formula & symmetry & system & method & remark & result & observed \\
\hline
TiVO4 & Cmmm & (100) surface, 6.4 Å film & GGA-PBEsol & - & work function 5.5 eV & - \\
AlBN$_{2}$ & No. 160 & - & r²SCAN & - & calculated smallest direct gap 4.540 eV & - \\
CaMg9FeCo & P-6m2 & - & MACE-MPA-0 (machine-learned potential) & - & elastic Debye temperature 344.2 K & - \\
CdI2-type H$_{2}$ZnO$_{2}$ & - & - & HSE06@PBE & - & calculated smallest direct gap 4.906 eV & - \\
diamond cubic Si & Fd-3m & (001) surface, 4.1 Å film, hydrogen-capped & GGA-PBEsol & - & electron affinity 3.5 eV & - \\
sodium lanthanum lutetium sulfide Na$_{2}$LaLuS$_{4}$ & No. 12 & - & GGA-PBE & - & lattice constant a 13.56 Å; lattice constant b 4.062 Å; lattice constant c 7.071 Å; density 4.226 g/cm³; mean distance to the nearest neighbour 2.785 Å; β of the conventional cell 99.84 ° & - \\
ordered In$_{0.5}$Al$_{0.5}$P$_{0.5}$Sb$_{0.5}$ & No. 25 & neutral aluminum on the indium site (AlIn), 32-atom supercell, referenced to the pure elements & GGA-PBEsol & - & formation energy -0.4 eV & - \\
ordered Sn$_{0.2}$Ge$_{0.8}$C & No. 22 & - & r²SCAN & - & density 6.128 g/cm³; mean distance to the nearest neighbour 2.006 Å; mean distance from Ge to its 4 nearest neighbours 1.994 Å & - \\
GeSi2N4 & Pm & C substituting for N (site 4 of 8), 1 in 16 & rVV10 & - & calculated widest gap near the Fermi level 2.388 eV; calculated gap between filled and empty levels 0.678 eV & - \\
lanthanum cobalt arsenide LaCo$_{2}$As$_{2}$ & No. 139 & - & PET-OMat-S (machine-learned potential) & - & volume 17 Å³ per atom & volume = 17.21 Å³/atom (298 K, diffraction) \\
La$_{2}$O$_{2}$Te (101) surface & No. 139 & 7.9 Å thick film & HSE06 & - & ionization potential 3.2 eV & - \\
InScSiGeO$_{7}$ & No. 1 & - & GGA-PBE & - & hole mass (harmonic mean over directions) 2.056 m_e & - \\
zirconium molybdenum nitride ZrMoN$_{2}$ & No. 174 & - & r²SCAN & doubtful & density of states within about 0.4 eV of the Fermi level 0.252 states/eV per atom & - \\
AuBr & P42/ncm & Zn substituting for Au, under -1.6% of biaxial strain in the (001) plane, 1 in 16 & MS2 & - & calculated widest gap near the Fermi level 0.529 eV; calculated gap between filled and empty levels 0.050 eV & - \\
MoPb$_{2}$ intermetallic & No. 180 & (0001)-oriented surface, 5.0 Å thick film & r²SCAN & - & surface energy 0.1 J/m² & - \\
La2AgCuSb4 & P-4m2 & neutral Ag-on-Sb antisite (site 2 of 3), 32-atom cell, from the pure elements & SevenNet-0 (machine-learned potential) & - & formation energy 0.5 eV & - \\
ordered In$_{0.5}$Al$_{0.5}$N & No. 156 & tin at the aluminum position (SnAl), substituted fraction x = 1/9 & GGA-PBEsol & - & calculated widest gap near the Fermi level 0.780 eV; calculated gap between filled and empty levels 0.000 eV & In0.5Al0.5N (alloy, wurtzite, P63mc): optical gap = 2.56 eV (film, sputtered on sapphire, degenerate n-type 10^20-10^21 cm-3, Burstein-Moss shifted) \\
Zn$_{2}$NCl & No. 156 & freestanding sheet, 2-layer slab & PBE+D3(BJ) & doubtful & work function 3.6 eV & - \\
wurtzite AlN & P63mc & (10-10) surface, 10.8 Å film & PET-MAD-S 1.6 (machine-learned potential) & - & surface energy 2.4 J/m² & - \\
2H-WS$_{2}$ & No. 194 & freestanding sheet, 3-layer slab & rev-vdW-DF2 & - & calculated smallest direct gap 1.825 eV & bulk WS2 (P63/mmc): smallest direct gap = 2.0 eV (300 K, A exciton transition energy, exciton binding not added) \\
ordered Sn$_{0.75}$Si$_{0.25}$ & No. 8 & - & GGA-PBE & - & density of states within about 0.4 eV of the Fermi level 0.112 states/eV per atom & - \\
Ge$_{2}$Sc$_{2}$SeTe$_{4}$ (010) surface & No. 8 & 5.8 Å thick film & HSE06 & - & electron affinity 3.4 eV & - \\
InAl2SbAs2 & Imm2 & (100) surface, 10.5 Å film & HSE06 & - & ionization potential 5.3 eV & - \\
VPdNi intermetallic & No. 44 & (110)-oriented surface, 4.3 Å thick film & GGA-PBE & - & density of states within about 0.2 eV of the Fermi level 1.023 states/eV per atom & - \\
C40 WSi$_{2}$ (0001) surface & - & 8.8 Å thick film & GGA-PBE & - & work function 4.3 eV & WSi2 (I4/mmm): work function = 4.7 eV (approximate mid-value of reported values) \\
α-quartz SiO$_{2}$ (0001) surface & - & 9.1 Å thick film & GGA-PBE & - & electron affinity 4.6 eV & SiO2 (phase not stated): electron affinity = 0.9 eV \\
Cs$_{4}$PBr (11$\bar{2}$0) surface & No. 166 & 9.4 Å thick film & GGA-PBE & - & electron affinity 1.8 eV & - \\
Ti2C & R-3m & (11-20) surface, 4.6 Å film & LDA & - & density of states within about 0.2 eV of the Fermi level 1.001 states/eV per atom & - \\
tungsten telluride WTe$_{2}$ & - & scandium at the tungsten position (ScW) in a sheet, substituted fraction x = 1/12 & GGA-PBE & doubtful & net spin moment of the cell 0.497 μB; largest spin moment on one atom 0.065 μB & - \\
cubic RbCdF3 & Pm-3m & neutral F vacancy, 40-atom cell & r²SCAN & doubtful & net spin moment of the cell 1 μB & - \\
GaAl3AsSb3 & R3m & - & PET-OMat-S (machine-learned potential) & - & lowest optical phonon at the zone centre (negative if imaginary) 39.68 cm⁻¹ & - \\
Sr3TiMoO8 & R3m & - & GGA-PBEsol & doubtful & mean electron effective mass 4.12 electron masses & - \\